Calculated properties

At the DFT (PBEsol) level, Nb3Co8Pt in P3m1 (at 12 GPa) shows a maximum atom-resolved spin moment of 0.507 μB.
According to TASK, CuGeF₆ in No. 163 has a maximum atom-resolved spin moment of 0.819 μB.
When unstrained CuMnO2 (triclinic, magnetically ordered, P-1) is measured, the ordered moment is 3.05 μB (powder, for Mn, earlier neutron diffraction). According to DFT (PBEsol), CuMnO₂ in No. 2 (under biaxial strain of +2% in the (001) plane) has a maximum atom-resolved spin moment of 3.510 μB, an E(ε) − E(0) of 4.466 meV/atom and an average in-plane stress (σxx + σyy)/2 (tensile > 0) of 3.386 GPa.
According to SCAN0, RbCrSe₂ in No. 15 has a maximum atom-resolved spin moment of 2.798 μB.
At the HISS level, CdLa2MnO6 in R3 (R3 order with 43% unlike pairs) shows a maximum atom-resolved spin moment of 2.817 μB.
At the EV93 level, ReF6 in P-31m shows a maximum atom-resolved spin moment of 0.864 μB.
At the DFT (PBEsol) level, NiGeO3 in R32 (R32 order with 75% unlike pairs) shows a maximum atom-resolved spin moment of 1.551 μB and an E − E(R-3 order, 25% unlike pairs) of 21.19 meV/atom.
According to PBE+U, Ni₃Fe₂VO₈ in No. 166 has a maximum atom-resolved spin moment of 4.190 μB.
At the PBE+U level, LiCaFe2F7 in Imma shows a maximum atom-resolved spin moment of 3.790 μB.
When NiMoO4 (C2/m) is measured, the ordered moment is 1.45 μB (for Ni, 1.5 K, neutron powder diffraction). At the HSE06 hybrid DFT level, wolframite-type NiMoO4 in P2/c (spins up-up-down) shows a maximum atom-resolved spin moment of 1.685 μB and a total energy relative to the ferromagnetically initialised calculation of -9.827 meV per Ni atom.
According to BEEF-vdW, Fe₂Pt in No. 12 has a maximum atom-resolved spin moment of 2.901 μB.
In experiments on unstrained Fe (γ (fcc)), the ordered moment is 0.7 μB (for Fe, precipitates in fcc copper, 1.5-4.6 K, neutron diffraction). According to PBEsol+SOC, Fe in No. 225 (uniaxially strained by +1.5% along [111]) (remark: doubtful) has a maximum atom-resolved spin moment of 0.440 μB.
When BiFeO3 (R3c) is measured, the ordered moment is 3.9 μB (for Fe, give or take 0.2, including the spin that spreads onto neighbouring oxygen, at 5 K, by inelastic neutron scattering, on a single crystal). According to r2SCAN meta-GGA, rhombohedral BiFeO3 in R3c (-1% biaxial strain in the (11-20) plane) has a maximum atom-resolved spin moment of 3.874 μB, an E(ε) − E(0) of 1.374 meV/atom and an average in-plane stress (σxx + σyy)/2 (tensile > 0) of -1.803 GPa.
According to DFT (PBEsol), CrGaB₂O₆ in No. 148 (uniaxially strained by +1.5% along [0001]) has a maximum atom-resolved spin moment of 2.809 μB, a magnetocrystalline anisotropy K per atom (K > 0 for an easy axis) of -0.009 meV/atom, a uniaxial magnetocrystalline anisotropy constant Ku (positive for easy axis) of -0.164 MJ/m³, an atomic orbital magnetic moment (most magnetic element) of -0.031 μB, an E(ε) − E(0) of 1.228 meV/atom and a uniaxial stress σ (positive in tension) of 3.195 GPa.
At the DFT-LDA level, RuF₂Br₂ in No. 65 (remark: not the ground state) shows a maximum atom-resolved spin moment of 1.157 μB.
According to LDA+U, CoGa2S4 in I-4 (spins parallel) has a maximum atom-resolved spin moment of 2.380 μB.
At the MS1 level, Ba4TiRu3O12 in R-3m shows a maximum atom-resolved spin moment of 1.126 μB.
In the lab, FeGaO3 (Pc2_1n, Pna21) shows an ordered moment of 3.9 μB (for Fe, Fe1 site). According to DFT-LDA, FeGaO3 in P63/mmc (spins parallel) has a maximum atom-resolved spin moment of 4.008 μB.
At the r2SCAN+SOC level, H₄CoO₂F₂ in No. 12 shows a maximum atom-resolved spin moment of 2.738 μB and a highest atom-resolved orbital moment mL in absolute value of 0.106 μB.
At the r2SCANh level, RaMoF6 in R-3m (+2% biaxial strain in the (11-20) plane, other dimensions held) shows a maximum atom-resolved spin moment of 1.720 μB.
According to HSE06 hybrid DFT, Ba₂VO₃ in No. 12 (constrained to the Sr₂VO₃ lattice) has a maximum atom-resolved spin moment of 2.409 μB.
At the PBE+U level, LiPd₂VO₄ in No. 129 shows a maximum atom-resolved spin moment of 1.920 μB.
According to r2SCAN+D3(BJ), C₄H₁₂Br₂CuN₂₀ in No. 104 (remark: doubtful: two programs disagree under rVV10) has a maximum atom-resolved spin moment of 0.687 μB.
According to PBEsol+SOC, DyCu2Ga2 in I4/mmm has a maximum atom-resolved spin moment of 4.568 μB and a highest atom-resolved orbital moment mL in absolute value of 3.257 μB.
At the r2SCAN+D3(BJ) level, MoF₅ in No. 12 shows a maximum atom-resolved spin moment of 0.847 μB.
At the DFT-LDA level, CeAg₃Sb₂ in No. 164 shows a maximum atom-resolved spin moment of 0.816 μB.
According to HSE06+D3(BJ), β-O has a maximum atom-resolved spin moment of 0.831 μB and an energy relative to the C2/m phase of 3.46 meV/atom.
At the SCAN0 level, Ba2PbMnO6 in P-3m1 (spins up-up-down) shows a maximum atom-resolved spin moment of 2.960 μB.
Measurements on NiTa2O6 (tri-rutile, P42/mnm) find an ordered moment of 1.93 μB (for Ni, 2 K, neutron powder diffraction). According to v2-sregTM, NiTa₂O₆ in No. 65 (remark: not the ground state) has a maximum atom-resolved spin moment of 1.631 μB.
According to r2SCAN meta-GGA, MgV₂O₅ in No. 63 (sheared by +2.25% between the [001] and [100] axes) has a maximum atom-resolved spin moment of 1.024 μB, an E(ε) − E(0) of 1.780 meV/atom and a shear component of the stress tensor of 1.984 GPa.
According to rSCAN, Ca₂MgRhO₆ in No. 148 (remark: not the ground state) has a maximum atom-resolved spin moment of 1.506 μB.
At the DFT (PBEsol) level, NdCu₂BiO₂Se₂ in No. 99 shows a maximum atom-resolved spin moment of 2.939 μB.